CoFe3(PO4)4 (No. 6) | DFT-HSE06 | largest magnitude of the magnetisation integrated over one Fe-centred atomic sphere 4.02 μB | largest magnitude of the magnetisation integrated over one Co-centred atomic sphere 3.06 μB | largest magnitude of the magnetisation integrated over one O-centred atomic sphere 0.15 μB
Co(AsF3)2(AsF6)2 (P21/c) | DFT-HSE06 | largest magnitude of the magnetisation integrated over one Co-centred atomic sphere 2.66 μB
manganese indium fluoride MnInF6 (No. 2) | DFT-HSE06 | largest magnitude of the magnetisation integrated over one Mn-centred atomic sphere 3.31 μB
Ca2Co(BO3)2 (No. 12) | DFT-HSE06 | largest magnitude of the magnetisation integrated over one Co-centred atomic sphere 2.64 μB
BaLa2Cr2TiO9 (No. 65) | DFT-HSE06 | largest magnitude of the magnetisation integrated over one Cr-centred atomic sphere 2.38 μB
lithium bismuth iridium oxide LiBi2IrO6 (No. 14) | DFT-HSE06 | largest magnitude of the magnetisation integrated over one Ir-centred atomic sphere 0.79 μB | largest magnitude of the magnetisation integrated over one O-centred atomic sphere 0.25 μB
SrRh(PO4)2 (C2/m) | DFT-HSE06 | largest magnitude of the magnetisation integrated over one Rh-centred atomic sphere 0.51 μB
potassium manganese fluoride KMnF3 (No. 74) | DFT-HSE06 | largest magnitude of the magnetisation integrated over one Mn-centred atomic sphere 4.25 μB; vs experiment: KMnF3 (Pnma): ordered moment 4.8 μB (for Mn, give or take 0.2, at 10 K, by neutron diffraction, on a powder)
potassium tantalum molybdenum oxide K3Ta2MoO9 (No. 12) | DFT-HSE06 | largest magnitude of the magnetisation integrated over one Mo-centred atomic sphere 0.47 μB
lanthanum chromium tungsten oxide LaCrWO6 (No. 163) | DFT-HSE06 | largest magnitude of the magnetisation integrated over one Cr-centred atomic sphere 2.45 μB
RbNa2PdO2 (Pnnm) | DFT-HSE06 | largest magnitude of the magnetisation integrated over one Pd-centred atomic sphere 0.52 μB | largest magnitude of the magnetisation integrated over one O-centred atomic sphere 0.20 μB
Ti3NTe (No. 63) | DFT-HSE06 | largest magnitude of the magnetisation integrated over one Ti-centred atomic sphere 0.18 μB
rubidium lithium magnesium fluoride Rb3Li2MgF9 (No. 164) | DFT-HSE06 | largest magnitude of the magnetisation integrated over one F-centred atomic sphere 0.49 μB
Ra2VCl6 (P21/c) | DFT-HSE06 | largest magnitude of the magnetisation integrated over one V-centred atomic sphere 2.45 μB
Co(O2)F4 (No. 2) | DFT-HSE06 | largest magnitude of the magnetisation integrated over one Co-centred atomic sphere 2.95 μB | largest magnitude of the magnetisation integrated over one O-centred atomic sphere 0.37 μB
LiW6CCl18 (No. 1) | DFT-HSE06 | largest magnitude of the magnetisation integrated over one W-centred atomic sphere 0.99 μB